Computed values

Crystal, Space group, Case, Functional, Cell volume per atom [A^3/atom], expt.
V7O13, P-1, -, HSE, 10.1, volume = 9.93 Å³/atom (diffraction)
CdCrO(AsO4), C2/c, -, r2SCAN+U, 11.9, -
LuSnSbO6, P312, -, r²SCAN, 12.7, -
K2Ti2O5, C2/m, -, r²SCAN, 15.6, -
LaAsTe, Pnma, -, r²SCAN, 28.9, "volume = 28.05 Å³/atom (153 K, diffraction)"
half-Heusler LiGaSi, -, -, r²SCAN, 16.5, volume = 18.83 Å³/atom (diffraction)
TiCoP, Pnma, -, r²SCAN, 12.0, -
K2CoPt2S4, C2/m, -, r2SCAN+U, 23.6, -
MgCoAs2O7, P21/c, -, r2SCAN+U, 12.2, -
CuGaSnS4, I-4, -, r²SCAN, 22.0, -
SnTe, Pnma, no spin, r2SCAN+rVV10, 31.8, SnTe (Fm-3m): volume = 31.45 Å³/atom (diffraction)
Bi3InSe6, Pm, -, r2SCAN+rVV10, 28.2, -